Simulation summary

- gamma-InSe, atomically thin sheet, 2 ML: HSE06@PBE theoretical Eg 1.7 eV; vs experiment: InSe (gamma, layered, R3m): optical gap 1.9 eV (few layers, 2 layers, photoluminescence)
- PrGeSi [Imma, No. 74]: DFT-HSE06 theoretical Eg 0.0 eV
- TaRu3Si2 [P4/mmm], (110) surface, 8.2 Å film: r2SCAN+SOC theoretical Eg 0.0 eV
- Rb2N3I [P4/mbm, No. 127]: HISS theoretical Eg 5.5 eV
- ordered MnP0.25As0.75 [Pm, No. 6]: DFT-HSE06 theoretical Eg 0.0 eV
- AsSBr [P21/m, No. 11], atomically thin sheet, 1L nanosheet: TASK theoretical Eg 2.1 eV; vs experiment: bulk AsSBr (phase not stated): optical gap 2.67 eV (absorption edge)
- Co4ZnGa3 [R-3m], (10-10) surface, 4.6 Å film: DFT-HSE06 theoretical Eg 0.0 eV
- Cs2Cd2SPo2(010) surface [C2/m, No. 12], t_film = 9.4 Å: HISS theoretical Eg 2.4 eV
- LuLi4Ag [P6/mmm, No. 191]: DFT-PBEsol theoretical Eg 0.0 eV
- Pb3SnSe4 [I4/mmm], (100) surface, 6.1 Å film: DFT (LDA) theoretical Eg 1.1 eV
- Ru2CoAl3(100) surface [P4/nmm, No. 129], t_film = 8.3 Å: HISS theoretical Eg 0.0 eV
- MgMnAu2(110) surface [Fm-3m, No. 225], t_film = 9.0 Å: DFT-PBEsol theoretical Eg 0.0 eV